Simulation summary

* TaWAs2 (P21/c, No. 14), 2/2 superlattice: rSCAN (remark: doubtful: it includes the strain energy of another functional's geometry) formation energy -0.30 eV/atom
* W2B3 (Cmcm): r2SCAN volume 9.4 Å³/atom
* TiVB2 (C2/m, No. 12), 4/4 superlattice: r2SCAN volume 9.8 Å³/atom
* SrPt2SnSi (P4/nmm, No. 129): PBEsol volume 20.1 Å³/atom
* Ta2Ni3 (P4/nmm, No. 129): MGGAC density of states within about 0.4 eV of the Fermi level 0.473 states/eV per atom
* GdScCu4 (Pmna, No. 53), 2/2 superlattice: PET-OMat-S (machine-learned potential) volume 16.9 Å³/atom
* HfNi2Si2 (I4/mmm, No. 139): LDA density of states within about 0.4 eV of the Fermi level 0.553 states/eV per atom
* EuAuAs (P63/mmc, No. 194): PBEsol computed band gap 0.00 eV [experiment: band gap 0 eV (metallic, no gap)]
* MgSc2O (R-3m, No. 166): PBEsol elastic constant C33 150.4 GPa, elastic constant C44 30.08 GPa, Poisson's ratio (Hill average) 0.278, longitudinal speed of sound in a polycrystal 6.530 km/s, transverse speed of sound in a polycrystal 3.622 km/s, elastic Debye temperature 468.5 K
* InAl2NAsP (Pm, No. 6), 1/1 superlattice: PBEsol volume 19.3 Å³/atom
* Pb2HfZrO6 (Amm2, No. 38), 1/1 superlattice: PBEsol volume 14.3 Å³/atom
* Cr4Ga (I4/m, No. 87): PBEsol volume 11.7 Å³/atom
* Ti2Pd2SiGe (Pmn21): r2SCAN (remark: doubtful: the average over energy may be far from the value at the Fermi level itself, and can even change the other way) density of states within about 0.4 eV of the Fermi level 0.407 states/eV per atom
* silicon disulfide, nanosheet, bilayer, 180° twist, S on top of S: rVV10 ionization potential 6.61 eV
* HfBi2 (P4/nmm, No. 129): PBEsol density of states within about 0.4 eV of the Fermi level 0.387 states/eV per atom, shear modulus (Hill average) 34.05 GPa, Young's modulus (Hill average) 89.62 GPa, elastic constant C11 114.1 GPa, elastic constant C12 87.01 GPa, elastic constant C13 43.12 GPa
* TiPdNiAl (F-43m, No. 216): LDA density of states within about 0.4 eV of the Fermi level 0.759 states/eV per atom